CsFe2AuO5 (Pmma) was studied in r2SCAN+U, where its average volume per atom equals 16.9 Å3/atom.

PbAlF7 (Cmme, orthorhombic) was studied in r2SCAN+rVV10 (remark: the crystal is unstable), where its decomposition energy per F2 released equals 1.62 eV per molecule.

K2Ge2O5 (Pbcn, orthorhombic) (no spin) was studied in r2SCAN+U, where its computed lowest direct bandgap equals 3.83 eV.

CsLiWS4 (I-4, tetragonal) was studied in r2SCAN+rVV10, where its average volume per atom equals 28.0 Å3/atom.

In experiments on Sr2MnGe2O7 (P-421m), the ordered moment is 3.99 μB (for Mn, 2.5 K, neutron powder diffraction). Within r2SCAN+U, Sr2MnGe2O7 melilite is found to have a largest atom-resolved magnetic moment of 4.04 Bohr magnetons, a saturation magnetisation μ_0M_s of 0.00 T and an energy by which FM order is favored over the best competing order of -2 meV per magnetic atom.

Within HSE06 hybrid DFT, Ag2BiTaO6 (R-3, rhombohedral) is found to have a computed lowest direct bandgap of 1.64 eV.

Within r2SCAN+rVV10, AuGaSe2 (Ibam) (orbitals: Au Ga Se) is found to have a relative Se-p weight at the conduction band edge of the isolated layer of 36 %.

Ni4P (P-42_1c, tetragonal) was studied in GGA-PBE, where its magnetic moment equals 0.00 μ_B/atom.

Within r2SCAN meta-GGA, Eu2HF3 (Pmn2_1, orthorhombic) is found to have a magnetic moment of 2.33 μ_B/atom.

Tl2SnTe2 (P1, triclinic) was studied in HSE06 hybrid DFT, where its computed lowest direct bandgap equals 0.83 eV.

LuAsO3 (R-3, rhombohedral) was studied in r2SCAN meta-GGA, where its electronic dielectric permittivity ε_el (r2SCAN meta-GGA) equals 3.68.

CrFe2Ge2Sb (Amm2, orthorhombic) was studied in r2SCAN meta-GGA, where its formation energy from the elements equals 0.09 eV/atom.